Calculated properties

## TiSeCl in P21/m
HSE06+D3 results
volume: 21.7 Å³ per atom

## hatchite (TlAgPbAs2S5)
r2SCAN results
volume: 24.8 Å³ per atom

## RbLaAg2Sb2 in P-3m1
r²SCAN+rVV10 results
volume: 30.2 Å³ per atom

## SrTh31 in Pm-3m
r2SCAN results
volume: 32.5 Å³ per atom

## Pd5CuAs in P4/mmm
r2SCAN results
volume: 15.2 Å³ per atom

## ZrTeSe in P21/m
r²SCAN+rVV10 results
volume: 28.9 Å³ per atom

## SrPd in Cmcm
r2SCAN results
volume: 27.1 Å³ per atom

## Hf27Zr26MoN54 in P-1
PBEsol results
volume: 11.6 Å³ per atom

## Eu3Ge5 in Cmcm
r2SCAN results
volume: 23.2 Å³ per atom

## Sr2CuInO3S in P4/nmm
r2SCAN results
volume: 16.2 Å³ per atom

## Ag4SnTe5 in I-4
r²SCAN+rVV10 results
volume: 31.7 Å³ per atom

## Mg8Ga15AlSi8As32 in I-4
r²SCANh results
volume: 23.0 Å³ per atom

## rocksalt MgS
HSE06+D3 results
volume: 16.7 Å³ per atom
observed: volume 17.61 Å³/atom (diffraction)

## Ba2LaBiO6 in C2/m
HSE06 results
volume: 16.9 Å³ per atom

## Cd7Si8BiAs4P12 in P1
r²SCANh results
volume: 22.1 Å³ per atom

## Sc6Ni2Ge in P-62m
r2SCAN results
volume: 19.6 Å³ per atom